Computed values

With rSCAN, we obtain for Al6 As1 P5 in P-4m2, No. 115 ([001] axis strained by +1.6%, remaining dimensions unchanged) a computed Eg of 1.73 eV.
With DD-r2SCANH, we obtain for Ga5 P3 Se3 in Pmm2, No. 25 a computed smallest direct gap of 1.907 eV.
Calculations on P2 Sc1 Ti1 in R-3m, No. 166 (pressurized to 5 GPa) with DFT-PBEsol yield a DOS near EF (about ±0.2 eV) of 0.475 states/eV per atom and a mean magnitude of the group velocity on the Fermi surface of 4.657 10⁵ m/s.
With MEAM (force field), we obtain for C1 Si7 in P-4m2, No. 115 (+0.5% biaxial strain parallel to (001)) an average volume per atom of 17.7 Å³/atom.
With DFT-HSE06, we obtain for ordered Sc0.75In0.25N in Cmmm, No. 65 (+4.5% biaxial strain in (001), no Poisson relaxation) a computed smallest direct gap of 1.730 eV.
Calculations on ε-InSe in P-6m2, No. 187 (uniaxially strained by +0.5% along [11-20]) with MACE-MPA-0+D3(BJ) (machine-learned potential) (remark: without LO-TO splitting) yield a highest-frequency Γ mode without LO–TO splitting of 222 cm^-1. When unstrained InSe (P-6m2) is measured, the highest zone-centre phonon is 226 cm⁻¹ (Raman scattering).
Calculations on Cd3 Mg1 S2 Se2 in Cmm2, No. 35 with DFT-r2SCAN yield a formation enthalpy of -0.98 eV per atom.
With DFT-PBEsol, we obtain for V2Co in I4/mcm an ab-plane ρ × λ of 11.30 10⁻¹⁶ Ω m², a ρλ along the c-axis of 9.164 10⁻¹⁶ Ω m², a ν_VRH of 0.356, a polycrystalline longitudinal sound velocity of 6.627 km s⁻¹, a vt (polycrystal) of 3.130 km s⁻¹ and a θD^el of 455.4 K.